DFT results

## monoclinic MnSnS₄ (P2/m, monoclinic), [010]–[001] shear strain: +4.5%
vdW-DF-C09 results
near-Fermi-level density of states (DOS, window half-width ≈ 0.2 eV): 0.150 states/eV per atom
near-E_F spin polarization: -9.08 %
maximum local spin moment: 2.864 Bohr magnetons

## monoclinic La₃BiSe₃ (C2/m, monoclinic)
r²SCAN results
theoretical band gap E_g: 1.12 eV

## cubic Ti₂Rh₆B (Fm-3m, cubic)
PBEsol results
formation energy from the elements: -0.71 eV per atom

## HfRu2B2 (I4/mmm)
PBEsol+DMFT results
largest lasting magnetic moment of any d shell in the paramagnetic regime: 0.109 Bohr magnetons
largest instantaneous d-shell magnetic moment: 1.518 Bohr magnetons
mass enhancement m*/m: 1.103

## rhombohedral Na₂SnTeO₆ (R3, rhombohedral)
r²SCAN results
ρ: 4.956 g/cm^3
average nearest-neighbor distance: 2.026 Å
a-axis lattice constant: 5.342 Å
unit-cell parameter c: 15.80 Å
average of the 6 shortest interatomic distances from the Na site: 2.424 Å

## rhombohedral BaSrPdSi (R3m, rhombohedral)
PET-OMat-S (machine-learned potential) results
min. optical phonon freq. at Γ (imag. as negative): 55.75 cm^-1

## Cr3Si-type Mo₃Sn, -1% equibiaxial strain in (001)
r²SCAN results
ρ: 10.36 g/cm^3
average nearest-neighbor distance: 2.603 Å
shortest center-to-vertex distance in the Mo coordination polyhedron: 2.513 Å
longest Mo bond length in the first coordination shell: 3.126 Å
lattice strain perpendicular to the (001) planes: 0.658 %

## Rb2Na2MgZn3As4 (Fmm2), at 3 GPa
PET-OMat-S+D3(BJ) (machine-learned potential) results
min. optical phonon freq. at Γ (imag. as negative): 73.41 cm^-1

## cubic BaSrAlNbO₆ (F-43m, cubic)
PBEsol results
remark: doubtful
hole conductivity effective mass (directional harmonic mean): 1.150 m0

## MgO2 (Pa-3), -1% biaxial strain in the (001) plane
PBEsol results
min. optical phonon freq. at Γ (imag. as negative): 215.4 cm^-1
directionally averaged lattice thermal conductivity κ_L at 300 K: 36.58 W m-1 K-1
mean κ_lat of the monoisotopic crystal at T = 300 K: 38.59 W m-1 K-1

## tetragonal BaTaNO₂ (P4mm, tetragonal)
PBEsol results
remark: doubtful
static relative permittivity: 48.5
experimental value: BaTaNO2 (alloy, Pm-3m): static permittivity = 220 (film, low-frequency dielectric measurement)

## BaCuAs (P-6m2), on the lattice of BaPdAs
HSE06 results
theoretical smallest valence-to-conduction band gap at the same k-point: 0.954 eV

## monoclinic KMgCuSe₂ (P2/c, monoclinic), pressurized to 6 GPa
WC results
theoretical band gap E_g: 1.71 eV

## defect chalcopyrite cadmium thiogallate
PET-OMAD-S (machine-learned potential) results
remark: without LO-TO splitting
ω_max(Γ): 354 cm^-1
experimental value: highest zone-centre phonon = 367 cm⁻¹ (infrared reflectivity)

## tetragonal ordered Cd₀.₅Hg₀.₅Sn₀.₅Ge₀.₅As₂ (I-4, tetragonal)
PBEsol results
formation energy from the elements: 0.01 eV per atom

## monoclinic Cu₂CdPbS₂Se₂ (C2, monoclinic)
HSE06 results
average volume per atom: 23.8 A^3/atom

## orthorhombic ordered W₀.₇₅Mo₀.₂₅Ta₂ (Immm, orthorhombic), pressurized to 4 GPa
N12 results
near-Fermi-level density of states (DOS, window half-width ≈ 0.4 eV): 0.934 states/eV per atom

## rhombohedral cobalt hexafluorozirconate (CoZrF₆) (R-3, rhombohedral)
PBEsol results
unit-cell parameter c: 13.81 Å
ρ: 3.396 g/cm^3
average nearest-neighbor distance: 2.008 Å
experimental value: a = 5.466, c = 13.982 Å (LiSbF6 type, 50 K, neutron powder diffraction)

## monoclinic HgIn₂PbCl₄ (C2/m, monoclinic)
HSE06 results
formation energy from the elements: -0.88 eV per atom

## RbAuSeSO8 (P1)
PBEsol results
bulk modulus: 13 GPa

## monoclinic CsBeAs (C2/m, monoclinic)
vdW-DF3-opt1 results
average volume per atom: 27.9 A^3/atom

## trigonal TaMoSSe₃ (P3m1, trigonal)
rVV10 results
min. optical phonon freq. at Γ (imag. as negative): 19.75 cm^-1

## orthorhombic AgCoIn₂Bi₂ (F222, orthorhombic)
PET-OMat-S (machine-learned potential) results
remark: without LO-TO splitting
ω_max(Γ): 148 cm^-1

## Sr5CaAs4P2 (Amm2)
TM results
energy of mixing ΔE_mix (reference states: Ca₃As₂P and Sr₃As₂P, both in space group P-62m): 5.730 meV/atom

## tetragonal strontium disulfide (SrS₂) (I4/mcm, tetragonal), pressurized to 4.5 GPa
PBEsol+D3(BJ) results
average volume per atom: 21.0 A^3/atom

## tetragonal ScTiZr₆Cu₄ (I4mm, tetragonal), +2.4% biaxial strain parallel to (001), zero out-of-plane strain
r²SCAN results
min. optical phonon freq. at Γ (imag. as negative): 59.94 cm^-1

## monoclinic calcium metaplumbate (CaPbO₃) (C2/m, monoclinic)
r2SCAN+rVV10 results
theoretical smallest valence-to-conduction band gap at the same k-point: 1.578 eV

## orthorhombic Ni₆FeSb (Cmmm, orthorhombic)
vdW-DF2 results
formation energy from the elements: 0.03 eV per atom

## trigonal ordered Ga₀.₅Al₀.₅Se₀.₅S₀.₅ (P3m1, trigonal), -2% equibiaxial strain in (0001)
GW (G₀W₀@r2SCAN) results
theoretical band gap E_g: 2.54 eV

## tetragonal AgInAt₄ (I-4, tetragonal), +1.6% biaxial strain parallel to (001), zero out-of-plane strain
r²SCAN results
remark: without LO-TO splitting
ω_max(Γ): 152 cm^-1

## tetragonal SrMg₂P₂ (I4/mmm, tetragonal)
HSE06 results
theoretical smallest valence-to-conduction band gap at the same k-point: 1.973 eV

## hexagonal ordered Sn₀.₂₅Si₀.₇₅ (P-6m2, hexagonal), uniaxial [0001] strain of -0.5%
PBEsol results
near-Fermi-level density of states (DOS, window half-width ≈ 0.2 eV): 0.119 states/eV per atom
energy relative to the unstrained structure: 0.268 meV/atom
applied uniaxial stress (σ > 0 for tension): -0.772 GPa